How well do first-principles methods describe CuAl2Cl8 (P21/c)?

Volume: calculated: r²SCAN 27.66 Å³/atom; r²SCAN+U+rVV10 25.3 Å³/atom; r²SCAN+rVV10 25.33 Å³/atom | experiment: 27.25 Å³/atom (diffraction); 26.95 Å³/atom (293 K, diffraction)